Calculated properties

Crystal & Space group & System & Functional & Remark & Result & expt. \\
\hline
PbAs$_2$S$_4$ & Pnma & - & r2SCAN & - & electron effective mass m* 0.28 mₑ & - \\
rutile tin(IV) oxide & P4$_2$/mnm & biaxially strained by +2% in the (110) plane & LDA & without LO-TO splitting & highest Γ-point phonon frequency 721 cm^-1 & unstrained SnO2 (rutile, P42/mnm): highest zone-centre phonon = 782 cm⁻¹ (single crystal, B2g, Raman active) \\
Cd$_2$SeTe & R3m & biaxially strained by -1% in the (0001) plane & PBEsol & - & E$_{strained}$ − E$_{unstrained}$ 1.717 meV/atom; average in-plane stress (σ$_{xx}$ + σ$_{yy}$)/2 (tensile > 0) -0.780 GPa & - \\
Zr$_3$W$_3$Al$_2$C$_4$ & P3m1 & - & PBEsol & - & DOS within ~0.4 eV of E$_F$ 0.420 states/eV per atom & - \\
InGa$_2$Sb$_2$As & P3m1 & pressure: 6 GPa & r2SCAN+D3(BJ) & - & electron effective mass m* 0.07 mₑ & - \\
Zn$_4$GeSi$_3$Sb$_8$ & P$\bar{4}$ & - & r2SCAN & doubtful: it includes the strain energy of another functional's geometry & ΔE$_f$ 0.0 eV per atom & - \\
Mn$_2$CoAgSb$_2$ & R3m & -2% uniaxial strain parallel to [11$\bar{2}$0] & vdW-DF-C09 & - & DOS within ~0.2 eV of E$_F$ 0.340 states/eV per atom; electron spin polarization in an energy window around E$_F$ 74.10 %; largest single-site spin moment (m$_{max}$) 4.048 μ_B & - \\
epsilon-tantalum(III) nitride & P$\bar{6}$2m & biaxially strained by -3% in the (0001) plane & r2SCAN & doubtful & DOS within ~0.2 eV of E$_F$ 0.079 states/eV per atom & - \\
lanthanum lutetium oxide & P3m1 & +0.8% uniaxial strain parallel to [0001] & HSE06@PBE & - & calculated lowest direct band-gap energy E$_{dir}$ 6.047 eV & unstrained LaLuO3 (perovskite, Pnma): optical gap = 5.6 eV \\
In$_5$BP$_6$ & Cm & - & PBEsol & doubtful & ⟨ε$_∞$⟩ 12.43 & - \\
spinel cobalt rhodium oxide & - & biaxially strained by +1% in the (001) plane & r2SCAN & - & calculated E$_g$ 1.0 eV & - \\
NbWReS$_6$ & - & 2D sheet, uniaxial ΔL/L$_0$ = +0.5% along the in-plane direction orthogonal to a shortest lattice vector & HSE06@PBE & doubtful: the step to a band edge, which was taken from another method's bands, may not hold here & calculated E$_g$ 1.9 eV & - \\
K$_2$PbClF$_6$ & Fm$\bar{3}$m & - & LDA & - & DOS within ~0.2 eV of E$_F$ 0.826 states/eV per atom & - \\
Nb$_7$MoN$_8$ & Pmm2 & biaxially strained by +0.8% in the (010) plane & PBEsol & - & DOS within ~0.4 eV of E$_F$ 0.240 states/eV per atom; E$_{strained}$ − E$_{unstrained}$ 2.869 meV/atom; average in-plane stress (σ$_{xx}$ + σ$_{yy}$)/2 (tensile > 0) 5.669 GPa & - \\
CuCo$_4$AlSe$_8$ & F$\bar{4}$3m & -1.5% uniaxial strain parallel to [111] & PBE & - & a 10.12 Å; ρ$_{calc}$ 6.150 g cm⁻³; average nearest-neighbor distance ⟨d$_{NN}$⟩ 2.388 Å; minimum distance from Co to its nearest neighbors 2.358 Å; largest Co–ligand distance in the first coordination shell 2.437 Å; mean strain normal to the load axis 0.414 % & - \\
CuAu-type NiPt & - & ferromagnetic (001) sheets with alternating magnetization & r2SCAN & - & DOS within ~0.4 eV of E$_F$ 1.207 states/eV per atom; largest single-site spin moment (m$_{max}$) 0.866 μ_B & Ni0.5Pt0.5 (alloy, Fm-3m): ordered moment = 0.28 μB (for Ni, magnetic diffuse neutron scattering) \\